YCrFeCoC (Pmmm), -4.5% biaxial strain in the (001) plane, other dimensions held | DFT (PBEsol) | ⟨d_NN⟩ 2.036 Å | shortest C–X distance (X in the first shell) 1.856 Å | largest C–ligand distance in the first coordination shell 1.985 Å
B2 N1 Sb1 (R3m) | rev-vdW-DF2 | mean density of states in a window of roughly ±0.2 eV centred on E_F 0.146 states/eV per atom
Ga1 P1 Pd2 Sr1 (I4mm) | SevenNet-l3i5 (machine-learned potential) | second-order elastic constant C44 36.35 GPa | Poisson's ratio (Voigt–Reuss–Hill average) 0.344 | speed of sound (longitudinal, polycrystalline) 4.139 km s⁻¹ | speed of sound (shear waves, polycrystal) 2.019 km s⁻¹ | Debye characteristic temperature from elastic data 252.6 K
Lu3 O1 Rh1 (R3̄c) | DFT (r2SCAN) | E_f -1.66 eV per atom
Ti4WCo (Cmmm) | MACE-MPA-0 (machine-learned potential) (remark: without LO-TO splitting) | highest Γ-point phonon frequency 246 1/cm
As3 Pd4 Sr2 (I4̄m2), 2 GPa | DFT (PBEsol) | mean density of states in a window of roughly ±0.2 eV centred on E_F 0.468 states/eV per atom
As2 S2 Se1 (R3̄m), (0001) biaxial strain, ε_∥ = +1.5%, ε_⊥ = 0 | DFT (LDA) | electron band mass 0.16 m₀
Mg2Cd2ZnTe5 (R3m) | PET-MAD-S 1.6 (machine-learned potential) | E_f -0.60 eV per atom
Cu3 Fe1 Zr4 (P4/mmm) | SevenNet-0 (machine-learned potential) (remark: doubtful: it relaxed to a cell whose proportions differ from the given one's by over 8%) | second-order elastic constant C44 36.36 GPa | Poisson's ratio (Voigt–Reuss–Hill average) 0.410 | speed of sound (longitudinal, polycrystalline) 4.607 km s⁻¹ | speed of sound (shear waves, polycrystal) 1.802 km s⁻¹ | Debye characteristic temperature from elastic data 236.0 K
Al1 K1 Se2 (I4̄2d), 6 GPa | hybrid DFT (HSE06) | computed E_g 3.82 eV
N1 Ni6 Zn2 (P4/mmm) | DFT (r2SCAN) | cell volume per atom 10.7 A^3/atom
S1 Te1 V1 (P2/m), non-spin-polarized | HISS | computed E_g 0.00 eV
As2 S3 Sb4 Te1 (Cm), ε_[010] = +0.8%, uniaxial | r2SCAN+D3(BJ) | E(ε) − E(0) 0.345 meV/atom | uniaxial stress (+ tensile, − compressive) 0.534 GPa
K2MnFeF7 (Imma) | PBE+U | E_f -2.96 eV per atom
Hf1 S6 Sn2, nanosheet, in-plane ε_xx = ε_yy = +2.4% | DFT (r2SCAN) | valence band maximum below the vacuum level 7.11 eV
Ag1 Ca2 Lu1 Te4 (P2/m) | hybrid DFT (HSE06) | computed minimum direct energy gap 1.659 eV
Fr1 Mn1 P1 (P4/nmm) | DFT (PBEsol) | largest single-site spin moment (m_max) 2.762 μB
Al2 C1 La2 Mo2 (C2/m) | DFT (r2SCAN) | E_f -0.28 eV per atom
Bi1 S3 Sb1 (C2/m) | DFT (PBEsol) | cell volume per atom 23.9 A^3/atom
Au2 Co2 O6 Te1 (C2/m), +3% (010) biaxial strain | optB86b-vdW+SOC | mean density of states in a window of roughly ±0.4 eV centred on E_F 0.560 states/eV per atom | largest single-site spin moment (m_max) 2.528 μB | magnitude of the largest atomic orbital magnetic moment 0.212 μB
ε-FeSi (P2₁3), ε_[110] = -1.5%, uniaxial | DFT (r2SCAN) | computed E_g 0.28 eV; vs experimental value: unstrained FeSi (B20, P213): band gap 0.06 eV (approximate value)
MnB2 (P6/mmm) | DFT (r2SCAN) | net magnetic moment μ 0.00 μ_B/atom; vs experimental value: saturation moment per atom 0.0833 μB (AlB2 type, bulk magnetic measurements)
Cu1 Pt5 (P6̄2m), +5.4% shear, axes [0001] and [11̄00] | MACE-MPA-0 (machine-learned potential) | E(ε) − E(0) 3.843 meV/atom | shear stress 1.443 GPa
Ga1 In3 N2 Sb2 (Pm), ε_[001] = -1.2%, uniaxial | MACE-MPA-0 (machine-learned potential) (remark: doubtful: it relaxed to a cell whose proportions differ from the given one's by over 8%) | E(ε) − E(0) 0.443 meV/atom | uniaxial stress (+ tensile, − compressive) -0.481 GPa
rutile-type ZrO₂ (P4₂/mnm) | PBE0 | computed minimum direct energy gap 6.047 eV; vs experimental value: ZrO2 (monoclinic, P21/c): smallest direct gap 5.3 eV (electron energy loss spectroscopy)
KPrCdSe3 (Cmcm) | hybrid DFT (HSE06) | largest single-site spin moment (m_max) 2.000 μB
Cs1 H4 Pt1 Rb1 (I4̄m2), ε_[100] = -1%, uniaxial | hybrid DFT (HSE06) | computed E_g 3.53 eV
Al1 As2 Ga3 P2 (Fmm2) | GFN1-xTB (tight binding) | cell volume per atom 22.7 A^3/atom
Pb4 Se1 Sn1 Te4 (I4/mmm) | DFT (PBEsol) | E_f -0.36 eV per atom
Pt2Al (Pmma), +3% biaxial strain in the (001) plane, other dimensions held | PET-OMAD-S (machine-learned potential) | E(ε) − E(0) 35.68 meV/atom | average in-plane normal stress (+ tensile, − compressive) 12.17 GPa
Bi8 Te3 (R3̄m), ε_[0001] = -3%, uniaxial | GFN1-xTB (tight binding) | E(ε) − E(0) 3.097 meV/atom | uniaxial stress (+ tensile, − compressive) -0.993 GPa
Ge5 Sr1 Te6 (C2/m), constrained to the SrSn₅Te₆ lattice | hybrid DFT (HSE06) | computed E_g 1.19 eV